r2SCAN meta-GGA predicts that the iron nickel beryllium silicide Fe2NiBe4Si2 (Fddd) has an average volume per atom of 9.3 A^3/atom.
In experiments on Sc2Sb (P4/nmm), the volume is 23.09 Å³/atom (293 K, diffraction). r2SCAN+rVV10 gives the scandium antimonide Sc2Sb (P4/nmm) an average volume per atom of 23.0 A^3/atom.